Computed values

formula & symmetry & case & theory & remark & result & observed \\
\hline
cubic LaAlO3 & Pm-3m & +1.6% biaxial strain in the (001) plane & CHGNet 0.3.0 (machine-learned potential) & - & volume 11.3 Å³ per atom & unstrained LaAlO3 (Pm-3m): volume = 11.08 Å³/atom (diffraction) \\
Ag2SnBr6 & Fm-3m & - & PBE & - & electron effective mass 0.39 electron masses & - \\
TaGaCGe & P3m1 & - & r2SCAN & - & calculated band gap 0.00 eV & - \\
Sn2CdHgBa4 & R-3m & - & r2SCAN & - & formation energy -0.69 eV per atom & - \\
WGeSi & I4mm & +1.5% equibiaxial strain in (001), other strain components zero & PET-OMAD-S (machine-learned potential) & - & energy relative to the unstrained cell 9.147 meV/atom; mean in-plane stress, positive in tension 6.686 GPa & - \\
wurtzite AlN & - & - & SevenNet-l3i5+D3(BJ) (machine-learned potential) & - & volume 10.4 Å³ per atom & volume = 10.43 Å³/atom (diffraction) \\
YOBiS2 & P4/nmm & - & MACE-MPA-0+D3(BJ) (machine-learned potential) & - & volume 21.1 Å³ per atom & - \\
ordered HfS1.5Se0.5 & Imm2 & - & optB88-vdW & doubtful: it includes the strain energy of another functional's geometry & formation energy -1.68 eV per atom & - \\
LuRbPI & R3m & at 4 GPa & r2SCAN & doubtful & hole mass (harmonic mean over directions) 0.984 m_e & - \\
InTaS2 & P-6m2 & +1% uniaxial strain parallel to [1-100] & PBEsol & - & volume 20.3 Å³ per atom & - \\
PNbS4 & I-4 & (001) plane strained biaxially by -2% & PBEsol & - & volume 24.1 Å³ per atom & - \\
Sn3CrRbO8 & Cm & - & PBE+U & - & formation energy -2.16 eV per atom & - \\
SnHf2O6 & P-3m1 & - & PBE & doubtful: it includes the strain energy of another functional's geometry & formation energy -2.74 eV per atom & - \\
Ti4S4Te3Se & - & two-dimensional structure, biaxial in-plane strain ε = +4.8% & PET-OMAD-S (machine-learned potential) & - & energy relative to the unstrained cell 34.49 meV/atom; mean in-plane stress, positive in tension 3.009 N/m & - \\
Bi2SnCa & P4/mmm & - & r2SCAN & doubtful & mean Fermi velocity 8.510 10⁵ m/s & - \\
MoWNb2S8 & Pmm2 & - & r²SCAN+D3(BJ) & - & density of states within about 0.4 eV of the Fermi level 0.398 states/eV per atom & - \\